r²SCAN gives orthorhombic SrAgCd (Imm2, No. 44) a V/N of 27 Å³ per atom.

r²SCAN predicts that tetragonal Pd$_{5}$CdTe$_{2}$ (I4/mmm, No. 139) (NSP calculation) has a V/N of 21 Å³ per atom.

r2SCAN+rVV10 predicts that monoclinic Na$_{2}$Be$_{3}$Al$_{2}$F$_{14}$ (P2$_{1}$/m, No. 11) has a V/N of 13 Å³ per atom.

r2SCAN+rVV10 gives rhombohedral Pb$_{2}$SnI$_{2}$Cl$_{4}$ (R$\bar{3}$m, No. 166) a V/N of 33 Å³ per atom.

r²SCAN predicts that cubic MgRu$_{2}$Sb (Fm$\bar{3}$m, No. 225) has a V/N of 15 Å³ per atom.

r²SCAN predicts that monoclinic barium thiocyanate (Ba(SCN)$_{2}$) (C2/m, No. 12) has a V/N of 23 Å³ per atom. As measured, Ba(SCN)2 (C2/c) has a volume of 21.29 Å³/atom (diffraction).

optB86b-vdW gives SnClF (Pnma) a V/N of 22 Å³ per atom. Experimentally, SnClF (Pnma) has a volume of 22.59 Å³/atom (diffraction).

r2SCAN+rVV10 predicts that monoclinic beryllium pyrophosphate (Be$_{2}$P$_{2}$O$_{7}$) (C2, No. 5) has a V/N of 12 Å³ per atom.